crystal	symmetry	theory	cell volume per atom [Å³ per atom]	experiment
rock-salt CNb	Fm$\bar{3}$m	r²SCAN	11.2	volume = 11.16 Å³/atom (diffraction)